C4H5N5O2 (P21/c): theory against experiment

Volume. Measurements give 10.53 Å³/atom (298 K, diffraction). Calculations give 9.58 Å³/atom with r²SCAN+rVV10.